DFT results

[HSE06+D3(BJ)] ZrTiS4 (P-4m2), at 16 GPa: calculated direct gap E_g,dir = 1.034 eV
[HSE06@PBE] tetragonal Ba3ZnP2O (P4/mmm, #123): calculated direct gap E_g,dir = 1.280 eV
[DFT (PBE)] stishovite (silicon(IV) oxide) (P4_2/mnm, #136): calculated direct gap E_g,dir = 5.154 eV [measured: optical gap 8.75 eV (single crystal, 290 K, optical absorption threshold)]
[hybrid DFT (HSE06)] trigonal B2NP (P3m1, #156): calculated direct gap E_g,dir = 1.827 eV
[HSE06@PBE] rhombohedral AlGaF6 (R-3, #148), (0001) plane strained biaxially by +2.25%, remaining dimensions unchanged: calculated direct gap E_g,dir = 7.846 eV
[GW (G₀W₀@PBE)] trigonal MgCdZnO3 (P3m1, #156), +1.5% axial strain in the [0001] direction: calculated direct gap E_g,dir = 1.128 eV
[r2SCANh] rhombohedral LaBiAl2O6 (R32, #155): calculated direct gap E_g,dir = 3.984 eV
[GW (G₀W₀@PBE)] hexagonal WMoSe4 (P-6m2, #187): calculated direct gap E_g,dir = 1.865 eV [measured: WMoSe4 (alloy, P63/mmc): smallest direct gap 1.6 eV (80 K, reflectance)]
[HSE06@PBE] tetragonal Li2PdH4 (I4/mmm, #139), biaxially strained by -3% in the (001) plane: calculated direct gap E_g,dir = 3.349 eV
[hybrid DFT (HSE06)] trigonal GaAlAsSb (P3m1, #156), biaxially strained by -2% in the (0001) plane: calculated direct gap E_g,dir = 1.283 eV
[DFT (PBEsol)] tetragonal Al5GaN6 (P4/mmm, #123), using the Al5InN6 cell parameters: calculated direct gap E_g,dir = 2.498 eV
[DFT (PBEsol)] hexagonal BiAlO3 (P6_3/mmc, #194), using the YAlO3 cell parameters: calculated direct gap E_g,dir = 1.438 eV
[DFT (PBE)] MgCd2ZnO4 (P3m1), -1.2% biaxial strain in the (10-10) plane: calculated direct gap E_g,dir = 0.217 eV
[GW (G₀W₀@PBE)] monoclinic hafnium(IV) oxide: calculated direct gap E_g,dir = 5.737 eV [measured: smallest direct gap 5.61 eV (monoclinic, powder, 300 K, diffuse reflectance)]
[HSE06@PBE] tetragonal Be4SeTe3 (P-4m2, #115): calculated direct gap E_g,dir = 2.543 eV
[HSE06@PBE] tetragonal Al5P4As (I-4, #82), +1.2% axial strain in the [001] direction: calculated direct gap E_g,dir = 2.605 eV
[HSE06@PBE] hexagonal boron nitride, biaxially strained by +1% in the (0001) plane: calculated direct gap E_g,dir = 4.760 eV [measured: BN (hexagonal (layered), P63/mmc): smallest direct gap 6.42 eV (film, 300 K, photocurrent excitation spectroscopy)]
[PBE0] orthorhombic InGaAs2 (Aem2, #39), -1% axial strain in the [001] direction: calculated direct gap E_g,dir = 1.456 eV [measured: unstrained Ga0.5In0.5As (alloy, F-43m): band gap 0.75 eV]
[GLLB-SC] tetragonal Hf3ZrO8 (I-42m, #121): calculated direct gap E_g,dir = 7.635 eV
[DFT (r2SCAN)] cubic perovskite barium metatitanate, -0.8% axial strain in the [110] direction: calculated direct gap E_g,dir = 2.236 eV [measured: unstrained BaTiO3 (Pm-3m): band gap 3.41 eV (thermal gap from high-temperature equilibrium conductivity (above 600 C), conductivity minimum vs PO2)]
[DFT (PBE)] monoclinic ScInN2 (C2/m, #12), -1.2% axial strain in the [001] direction: calculated direct gap E_g,dir = 1.420 eV
[PBE+D3] tetragonal BaCaF2Cl2 (P4mm, #99), +0.8% axial strain in the [001] direction: calculated direct gap E_g,dir = 5.336 eV
[HSE06@PBE] zinc blende cadmium(II) telluride: calculated direct gap E_g,dir = 1.459 eV [measured: band gap 1.4 eV (p-type electrode)]
[DFT (r2SCAN)] Y2Se2Te, freestanding sheet: calculated direct gap E_g,dir = 2.098 eV